DFT results

crystal  symmetry  case  theory  remark  result  measured
YMo19O59  P1  -  r2SCAN+U  -  density 4.30 g/cm³; energy relative to competing phases 42 meV/atom  -
ZrNi4In  F-43m  interstitial C  r²SCAN  -  binding energy Eb of one inserted C atom -2.06 eV; volume change on inserting one C atom 9.4 Å³; net spin moment change of the simulation cell after inserting one carbon atom 1.41 μB  -
(NH4)8TcO4(IO4)7  P-4  -  HSE06+D3  -  enthalpy of formation -0.46 eV/atom  -
LaAg2VO5  I4/mcm  -  GGA-PBEsol  -  calculated direct gap Eg^dir 0.48 eV  -
Cu4Mo5O17  P-1  -  r²SCAN  -  average volume per atom 12.0 Å³/atom  volume = 12.15 Å³/atom (diffraction)
ScTi5C4N2  Pmmm  -  r²SCAN  -  total magnetic moment per atom 0.00 μ_B/atom  -
MgSiB2  P4_2/mmc  (201) facet  r²SCAN  -  γ_surf 1.16 J/m2  -
Cd2SF2  Cc  -  r2SCAN+D4  -  average volume per atom 17.9 Å³/atom  -
Na3LiDy4Pd24O32  Imm2  -  r²SCAN  4f moments left out  total magnetic moment per atom 0.00 μ_B/atom  -
Ta2FeAl3  R-3m  -  r²SCAN  -  Fermi velocity (RMS average) 3.89 10⁵ m/s; plasma energy along the a direction 3.59 eV; ωp,b 3.59 eV; Drude plasma frequency for E ∥ c 3.22 eV  -
Zn4Ga4Ti4Sn5SiO30  Amm2  -  r2SCANh  -  enthalpy of formation -2.23 eV/atom  -
PdGa15O17F15  P2  -  r2SCAN+rVV10  -  calculated band-gap energy 0.95 eV  -
ordered MgSe0.5S0.5  Pnma  -  r²SCAN  -  enthalpy of formation -1.52 eV/atom  -
Ba2Bi2O5  P2_1/c  -  r2SCAN+rVV10  -  shear modulus G 27 GPa; E 69 GPa  -
orthorhombic BiSbSe3  -  -  HSE  -  calculated band-gap energy 1.39 eV  -
Mg2Cu  Fddd  (011) facet  r²SCAN  -  γ_surf 1.03 J/m2  -
BeZn2Si3As6  Fdd2  (100) facet  r²SCAN  -  γ_surf 0.82 J/m2  -
Ce4NiSb4  P63/mmc  -  r²SCAN  the magnetic order is undecided  total magnetic moment per atom 0.00 μ_B/atom  -
K2TiO2(O2)  Cmcm  -  HSE  -  enthalpy of formation -2.04 eV/atom  -
AuRhS2  R-3m  -  r2SCAN+rVV10  -  total magnetic moment per atom 0.00 μ_B/atom  -
Ba2RhNbO6  Fm-3m  -  HSE  -  calculated direct gap Eg^dir 2.87 eV; density 7.18 g/cm³  -
Be4ZrN4  P4/nbm  -  r²SCAN  -  highest hole effective mass in any crystal direction 6.36 m_0; separation ΔE between the top valence band and the next lower band at the hole band edge 0.70 eV; minimum energy spacing between the highest and second-highest valence bands near the band edge 0.30 eV; depth of the highest opposite-spin valence state below the valence band maximum 0.00 eV  -
NaLi5Mg2V8B18F2  P3m1  -  r²SCAN  -  energy relative to competing phases 29 meV/atom; electronic density of states at the Fermi level N(EF) 0.31 per eV per atom  -
SrHf(BO3)2  P-31c  (10-12) facet  r2SCAN+rVV10  -  ionisation potential from a semi-local functional 7.36 eV; electron affinity (semilocal DFT) 1.60 eV  -